In4PSb3 (Pmm2) | PET-MAD-S 1.6 (machine-learned potential) | incompressibility 47 GPa
scandium nitride (ScN) (P6_3/mmc), started as NiAs type | PBEsol | incompressibility 199 GPa [experiment: ScN (Fm-3m): bulk modulus 221 GPa (powder, synchrotron XRD in a diamond anvil cell to 53.9 GPa)]
B4SbAs2P (P-42m) | PBE | incompressibility 127 GPa
BTO (BaTiO3) (Pm-3m), on the lattice of SrTiO3 | SevenNet-0 (machine-learned potential) | incompressibility 218 GPa [experiment: unstrained BaTiO3 (cubic perovskite, Pm-3m): bulk modulus 200 GPa]
Y2Mn2N3Cl3 (P-6m2) | PET-OMat-S (machine-learned potential) | incompressibility 49 GPa
SnGe11 (P3m1) | PBEsol | incompressibility 64 GPa
hafnium nitride (HfN) (P-6m2) | PBEsol | incompressibility 255 GPa [experiment: HfN (Fm-3m): bulk modulus 260 GPa]
Ni2AgIn (P-6m2) | MACE-MPA-0 (machine-learned potential) | incompressibility 95 GPa
CsBaClBr2 (P4/mmm) | PBE | incompressibility 15 GPa
InGaS3 (P6_3/mmc) | SevenNet-0 (machine-learned potential) | incompressibility 68 GPa
WZr3Si4 (Pm) | PET-MAD-S 1.6 (machine-learned potential) | incompressibility 158 GPa
MnRuNiGe (F-43m) | MACE-MPA-0 (machine-learned potential) | incompressibility 203 GPa